Calculated properties

Task: estimate the HSE06 result for NaBaCoH$_{6}$ in F$\bar{4}$3m (+3.38% shear strain between [110] and [001]).
Answer: mean distance to the nearest neighbour 1.789 Å, shortest distance from Co to its first shell of neighbours 1.546 Å and longest distance from Co to its first shell of neighbours 1.549 Å

Task: estimate the rev-vdW-DF2 result for ordered W$_{0.75}$Mo$_{0.25}$Se$_{1.5}$Te$_{0.5}$ in Pmm2 (+4.5% shear strain between [010] and [001]) (remark: doubtful).
Answer: hole mass (harmonic mean over directions) 0.629 m_e

Q: What does r2SCAN give for Fe5Ni4Si3 in Imm2 (Imm2 order with 67% unlike pairs)?
A: The density of states within about 0.4 eV of the Fermi level is 0.540 states/eV per atom, the spin polarisation near the Fermi level is -33.52 % and the largest spin moment on one atom is 2.917 μB.

Task: estimate the HSE06 result for Al$_{3}$BNP$_{3}$ in Cm (+2% biaxial strain in the (010) plane, other dimensions held).
Answer: calculated smallest direct gap 0.751 eV and median energy of the optical transitions 5.694 eV

Q: What does HSE12s give for ZrTiPd2Cu2Al2 in P-4m2 (+2.25% uniaxial strain along [001])?
A: The density of states within about 0.2 eV of the Fermi level is 0.307 states/eV per atom.

Q: What does PET-MAD-S 1.6+D3(BJ) (machine-learned potential) give for TiSe$_{5}$ in Cmcm?
A: The shear modulus (Hill average) is 13.75 GPa, the Young's modulus (Hill average) is 35.38 GPa and the Poisson's ratio (Hill average) is 0.286.

Q: What does SevenNet-0 (machine-learned potential) give for MgBi$_{2}$N in P6$_{3}$/mmc?
A: The formation energy is 0.60 eV/atom.

Q: What does r2SCAN give for rhombohedral CoLa2PbSrTe2O12 in R3?
A: The formation energy is -2.18 eV/atom.

Q: What does r2SCAN give for Mg$_{3}$Be$_{2}$Se$_{2}$Te$_{3}$ in Imm2?
A: The bulk modulus is 50 GPa.

Task: estimate the HSE06 result for titanium dioxide-B.
Answer: lattice constant a 12.16 Å, lattice constant b 3.725 Å, lattice constant c 6.537 Å, density 3.746 g/cm³, mean distance to the nearest neighbour 1.845 Å and β of the conventional cell 107.0 °
Experimentally, it has a = 12.197, b = 3.754, c = 6.535 Å (on the paper's own axes) and a density of 3.73 g/cm³ (TiO2(B), monoclinic).

Task: estimate the r2SCAN+D3(BJ) result for C$_{5}$H$_{6}$N$_{2}$O$_{4}$ in P$\bar{1}$ (at 3 GPa).
Answer: calculated smallest direct gap 3.520 eV

Task: estimate the MS2 result for fcc iron in Fm$\bar{3}$m.
Answer: volume 11.9 Å³/atom
Experiment gives Fe (Fm-3m) a volume of 11.58 Å³/atom (diffraction).